Computed values

Q: What does DFT (PBEsol) give for trigonal Ge3Pb8C in P3m1, No. 156?
A: The mean density of states in a window of roughly ±0.4 eV centred on EF is 0.321 states/eV per atom.

Task: estimate the SG4 result for tetragonal Cr4BC in P4/mbm, No. 127.
Answer: mean atomic volume 8.9 A^3/atom

Q: What does DFT-LDA give for Pb2CdS3 in I4/mmm (+1% biaxial strain in the (110) plane)?
A: The mean atomic volume is 23.5 A^3/atom.

Task: estimate the DFT (PBEsol) result for tetragonal Hf3Ga2 in P4/mbm, No. 127 ((001)-plane biaxial strain: +3%, cell clamped out of plane).
Answer: mean density of states in a window of roughly ±0.2 eV centred on EF 1.073 states/eV per atom, strain energy per atom 28.44 meV/atom and average of the two in-plane principal stresses (tension taken as positive) 7.427 GPa

Q: What does DFT (PBEsol) give for hexagonal ZrTaSi in P-62m, No. 189?
A: The enthalpy of formation is -0.70 eV per atom.

Q: What does r2SCAN meta-GGA give for trigonal CaTiN2O8 in P-3, No. 147 (remark: doubtful: two programs disagree under PBEsol)?
A: The electron effective mass is 5.15 m₀.

Task: estimate the MACE-MPA-0+D3(BJ) (machine-learned potential) result for monoclinic H3PSe4 in Cm, No. 8 (remark: without LO-TO splitting).
Answer: maximum zone-center phonon frequency (no LO-TO splitting) 2103 cm⁻¹

Task: estimate the SCAN result for PbTa5Ge6 in Cmmm (remark: doubtful: it includes the strain energy of another functional's geometry).
Answer: enthalpy of formation 0.13 eV per atom

Task: estimate the r2SCAN meta-GGA result for CoPt6Al in P4/mmm.
Answer: enthalpy of formation -0.42 eV per atom

As measured, CdTiO3 (Pnma) has a band gap of 2.8 eV (powder, diffuse reflectance).
Task: estimate the DFT-LDA result for perovskite CdTiO3 in Pnma, No. 62.
Answer: calculated VBM–CBM gap 2.14 eV

Task: estimate the GW (G0W0@r2SCAN) result for rhombohedral In4Al2P3Sb2As in R3, No. 146 ((10-10)-plane biaxial strain: -2.25%, cell clamped out of plane).
Answer: calculated min. direct gap 0.638 eV

Task: estimate the PET-OMAD-S (machine-learned potential) result for In2Al4N5Sb in P3m1 (remark: without LO-TO splitting).
Answer: maximum zone-center phonon frequency (no LO-TO splitting) 804 cm⁻¹

Task: estimate the rSCAN result for orthorhombic VNiSi in Pnma, No. 62.
Answer: mean density of states in a window of roughly ±0.4 eV centred on EF 0.731 states/eV per atom

Q: What does r2SCAN meta-GGA give for B4P3As in Amm2 (on the lattice of B4P3Sb)?
A: The bulk modulus K is 117 GPa.

Task: estimate the PET-OMAD-S+D3(BJ) (machine-learned potential) result for tetragonal Ba4AsTe2Br in I4/mmm, No. 139.
Answer: lowest Γ-point phonon frequency excluding acoustic modes (imaginary reported as negative) 41.39 cm⁻¹

Q: What does SCAN give for monoclinic C6H14N8NiO2 in P2_1/c, No. 14 (pressure: 4 GPa)?
A: The calculated VBM–CBM gap is 1.49 eV.